Calculated properties

NiRuAl (P3m1, trigonal), on the lattice of NiCuAl by DFT-PBEsol → average nearest-neighbor distance ⟨dNN⟩ 2.460 Å, mean Ru-site bond distance (CN = 12) 2.597 Å
CsCl-type ruthenium monosilicide (Pm-3m, cubic) by DFT-PBEsol (remark: doubtful) → density of states N(E) averaged over approximately EF ± 0.2 eV 0.126 states/eV per atom
YGaN₂ (P3m1, trigonal), -1.5% biaxial strain in the (11-20) plane by DFT-PBEsol (remark: doubtful) → orientationally averaged effective hole mass (harmonic average) 2.095 m_0
wurtzite cadmium selenide (P6₃mc, hexagonal) by AM05 → E_f -0.6 eV/atom [lab value: formation enthalpy = -144.4 kJ/mol (298 K, third-law analysis of optical vapour pressures and published emf data)]
wurtzite silicon carbide, +2% biaxial strain in the (0001) plane by EDIP (force field) → E_strained − E_unstrained 12.81 meV per atom, average in-plane stress (σxx + σyy)/2 (tensile > 0) 9.649 GPa
rocksalt barium selenide by PET-MAD-S 1.6 (machine-learned potential) → V/N 37 Å³/atom [lab value: volume = 35.94 Å³/atom (diffraction)]
infinite-layer CaCuO₂, -1% biaxial strain in the (100) plane by DFT-PBEsol → e-ph coupling constant 0.110, mean free path of electrons at 300 K 31.21 nm
cubic rubidium sulfide, at 4 GPa by DFT-PBEsol → lattice parameter a 7.276 Å, density ρ 3.501 g/cc, average nearest-neighbor distance ⟨dNN⟩ 3.150 Å, smallest first-neighbour distance of sulfur 3.150 Å, d_max from S to its first coordination shell 3.150 Å, relative volume variation -14.69 % [lab value: Rb2S (CaF2 type, Fm-3m) at ambient pressure: a = 7.66 Å; Rb2S (cubic, Fm-3m) at ambient pressure: density = 2.91 g/cm³ (298 K)]